DFT results

Calculations on ZrS2 (R-3m) (ε_biax = +1% in the (0001) plane) with r²SCAN+D3(BJ) yield a wavenumber of the lowest-lying optical phonon at the Brillouin zone centre (negative if imaginary) of 20.79 cm⁻¹.
With PET-MAD-S 1.6 (machine-learned potential), we obtain for Mg4ZnS2Se3 (Imm2) (-1.5% biaxial strain in the (001) plane) an average volume per atom of 23.9 A^3/atom.
Calculations on Co2Ni3Ru3 (Immm) with SevenNet-0 (machine-learned potential) yield a formation energy from the elements of 0.10 eV per atom.
Calculations on RhPd (P4/mmm) with r2SCAN yield an average volume per atom of 14.3 A^3/atom.
Calculations on ZnTlAlSe3Te (P1) with PET-OMAD-S (machine-learned potential) yield a formation energy from the elements of -0.47 eV per atom.
Calculations on MnS2 (R-3m) with rVV10+SOC yield a DOS within ~0.2 eV of E_F of 0.310 states/eV per atom, a maximum local spin moment of 2.861 Bohr magnetons and a magnitude of the largest atomic orbital magnetic moment of 0.001 Bohr magnetons. When MnS2 (pyrite, Pa-3) is measured, the ordered moment is 5 μB (for Mn).
Calculations on ScBN2 (R3m) with PBEsol (remark: doubtful) yield a harmonic mean of the directional hole effective masses of 1.996 m0.
With HSE06, we obtain for PbGe2Si5 (Pmm2) a wavenumber of the lowest-lying optical phonon at the Brillouin zone centre (negative if imaginary) of 57.06 cm⁻¹.
Calculations on KCuTe (Cmcm) with AM05 yield a formation energy from the elements of -0.44 eV per atom.
Calculations on ZrReSe3Te (P3m1) (under 4 GPa pressure) with LDA yield a DOS within ~0.2 eV of E_F of 0.712 states/eV per atom.
Calculations on VTi2S3Se3 (P3m1) with rVV10+SOC yield a DOS within ~0.2 eV of E_F of 0.382 states/eV per atom, a maximum local spin moment of 0.867 Bohr magnetons and a magnitude of the largest atomic orbital magnetic moment of 0.010 Bohr magnetons.
With rev-vdW-DF2, we obtain for SiSe2 (P6_322) (remark: without LO-TO splitting) a highest Γ-point phonon frequency of 401 cm⁻¹. In experiments on SiSe2 (bulk chain structure of edge-sharing tetrahedra, Ibam), the highest zone-centre phonon is 515 cm⁻¹ (Raman).
Calculations on chalcopyrite CdGeP2 (I-42d) with MGGAC yield a computed bandgap of 1.99 eV. When it is measured, the band gap is 1.72 eV (chalcopyrite, 300 K, direct, undoped).
Calculations on BaAl2Sn3 (P6/mmm) with r²SCAN+SOC yield an average volume per atom of 28.2 A^3/atom.
With LDA, we obtain for YAgSe2 (C2/m) (remark: doubtful: the result may owe much to the strain of another method's geometry) a computed min. direct gap of 1.556 eV.
With HSEsol, we obtain for WSi2C3 (P3m1) a DOS within ~0.2 eV of E_F of 0.200 states/eV per atom.